AuScS2 [R-3m, rhombohedral] was studied in r2SCAN meta-GGA, where its bulk modulus equals 71 GPa. Within r2SCAN, with HSE06's ε∞, GdGa3(BO3)4 [R32] is found to have a highest vibration at Γ, with the longitudinal shift of 1447 cm⁻¹. Y2TeSe2 [Immm, orthorhombic] (temperature: 600, carriers: holes, doping: 19) was studied in r2SCAN's bands with HSE06+D3's correction to the gap (with spin-orbit coupling), where its calculated band gap with spin-orbit coupling equals 1.81 eV. Within r2SCAN meta-GGA, SrZnB2O5 [C2] (remark: without LO-TO splitting) is found to have a highest zone-center phonon of 1371 cm⁻¹. Within r2SCAN+U, LiCo(PO4)(OH) [P-1, triclinic] is found to have a shear modulus of 81 GPa and a Young's modulus of 197 GPa. Within r2SCAN meta-GGA, Ti6O2N [P-31m, trigonal] is found to have a bulk modulus of 204 GPa. Within r2SCAN+rVV10, Sc2N [R-3m, rhombohedral] is found to have a magnetic moment of 0.00 μB per atom. CdI2-type RhTe2 was studied in r2SCAN meta-GGA, where its ratio of the second-greatest to the greatest of the three principal plasma energies equals 1, its share of sunlight that a flat surface absorbs equals 41 %, its transmittance of daylight through a film 10 nm thick equals 21 %, its plasmonic quality −ε1/ε2 at 633 nm equals 0.02, its reflectance at 633 nm equals 56 % and its contrast of the reflectance between polarisations at 633 nm equals 10 points. GeSe2 [Ibam, orthorhombic] was studied in HSE06 hybrid DFT, where its calculated least direct gap equals 1.96 eV. When GeSe2 (P21/c) is measured, the band gap is 2.74 eV (at an unstated temperature). Within r2SCAN meta-GGA, Sc2FeAl4Si2 [I4/mmm] is found to have a ratio of the second-greatest to the greatest of the three principal plasma energies of 0.97, a share of sunlight that a flat surface absorbs of 48 %, a transmittance of daylight through a film 10 nm thick of 29 %, a plasmonic quality −ε1/ε2 at 633 nm of 0.00, a reflectance at 633 nm of 48 % and a contrast of the reflectance between polarisations at 633 nm of 6 points. Within r2SCAN meta-GGA, Ca2ScNi7P3 [I-4m2, tetragonal] is found to have a resistivity at 300 K of a square wire 8 nm wide in r2SCAN, with any correction for spin-orbit coupling of 38.8 μΩ cm, a Drude lifetime of the electrons at 300 K in r2SCAN, with any correction for spin-orbit coupling of 16.3 fs, a phonon-limited resistivity at 77 K by Ziman's formula in r2SCAN, with any correction for spin-orbit coupling of 5.71 μΩ cm, a plasma energy in r2SCAN, with any correction for spin-orbit coupling of 2.69 eV, a rise of the phonon-limited resistivity with temperature at 300 K of 0.378 % per K and a ratio of the highest to the lowest resistivity by direction in r2SCAN, with any correction for spin-orbit coupling of 8.07. Within phonons alone in r2SCAN, at 300 K, Ca4Cu [C2/m, monoclinic] is found to have a mean free path of electrons at 300 K in r2SCAN of 14.4 nm. Within the bands' velocities (r2SCAN, with PBEsol's spin-orbit correction), RaNb7O9 [P4/mmm, tetragonal] is found to have a plasma energy in r2SCAN, with any correction for spin-orbit coupling of 2.87 eV. V3MoO6 [R3, rhombohedral] (elements: metals) was studied in r2SCAN+U, where its energy of the cheapest swap of two unlike atoms equals 0.00 eV. the Sc4TeS2 (01-15) surface [R-3m, rhombohedral] was studied in r2SCAN+rVV10, where its work function equals 3.24 eV. Ba3Ga2N4 [Pnna] was studied in HSE06 hybrid DFT, where its calculated band gap equals 2.65 eV. Sm2RhCu [P2_1/m, monoclinic] was studied in r2SCAN meta-GGA, where its width of the hyperbolic range of photon energy equals 0.00 eV, its chroma C* equals 2, its lightness L* equals 78, its redness a* equals 0.00, its yellowness b* equals 2 and its least plasma energy over polarisations equals 3.33 eV. Mg2SnGeP4 [I-4] was studied in r2SCAN+rVV10, where its lattice thermal conductivity in its best direction at 300 K by the Boltzmann equation in r2SCAN equals 18.39 W/(m K). CsErO2 [P63/mmc] was studied in full matrix elements in PBEsol, on HSE06's bands, where its hole mobility from full matrix elements equals 9.7 cm²/(V s). Within phonons at Γ and the response to a field (r2SCAN+rVV10), AgGaSeS [Cc] is found to have a static permittivity, as AMSET was given it of 9.8 and a polar phonon's effective energy of 28 meV. Within r2SCAN+U, HfVO4 [P2/c, monoclinic] is found to have a lowest optical vibration at Γ of 116 cm⁻¹. Sr3SnN3 [R-3, rhombohedral] was studied in r2SCAN meta-GGA, where its density equals 4.79 g/cm³, its energy above competing phases equals 33 meV/atom and its cohesive energy equals 3.96 eV/atom. Nb3Au2 [I4/mmm, tetragonal] was studied in r2SCAN meta-GGA, where its shear modulus equals 61 GPa and its Young's modulus equals 165 GPa. Within r2SCAN meta-GGA, Li3PdH2 [P-3m1, trigonal] is found to have a phonon-limited resistivity at 300 K of 6.5 μΩ cm. Within a photodiode's simulation (drift-diffusion, with HSE06's gap and AMSET on r2SCAN's bands), pyrite-type PtN2 is found to have a bandwidth-efficiency product of 0.00 GHz and a quantum efficiency at 530 nm of 0.00 %. AgZn2AlSe4 [I-42m, tetragonal] was studied in r2SCAN meta-GGA, where its density equals 5.10 g/cm³, its energy above competing phases equals 10 meV/atom and its cohesive energy equals 3.22 eV/atom. Zn3InGaO6 [R3m, rhombohedral] was studied in HSE06 hybrid DFT, where its calculated band gap equals 2.80 eV. In the lab, Zn3InGaO6 (amorphous) shows an optical gap of 2.95 eV (298 K, nominal target composition, film Zn content differs, Tauc plot). Li2In2Sn [P-3m1, trigonal] was studied in r2SCAN+rVV10, where its bulk modulus equals 38 GPa. the Y11Ge10 (213) surface [I4/mmm, tetragonal] was studied in r2SCAN meta-GGA, where its work function equals 3.14 eV. Within Boltzmann equation in the hybrid HSE06, BeZnSn2As4 [I-42m, tetragonal] is found to have a share of the lattice thermal conductivity that is tunnelling between modes at 300 K by the Boltzmann equation in HSE06 of 0.00 %, a ratio of the best direction's lattice thermal conductivity to the worst's at 300 K by the Boltzmann equation in HSE06 of 1.23, a lattice thermal conductivity in its worst direction at 300 K by the Boltzmann equation in HSE06 of 18.18 W/(m K), a mean width of the phonons, as a share of their frequency, at 300 K by the Boltzmann equation in HSE06 of 0.50 % and a mean lattice thermal conductivity in HSE06 at 300 K of 21.01 W/(m K). CaGd2Te4 [P2/m, monoclinic] was studied in Boltzmann equation in r2SCAN+rVV10, where its share of the lattice thermal conductivity that is tunnelling between modes at 300 K by the Boltzmann equation in r2SCAN equals 2.47 % and its mean width of the phonons, as a share of their frequency, at 300 K by the Boltzmann equation in r2SCAN equals 1.15 %. Sc4Ga3Sn [Imm2, orthorhombic] was studied in anisotropic Eliashberg theory in r2SCAN, where its superconducting temperature by anisotropic Eliashberg theory in r2SCAN equals 0.0 K.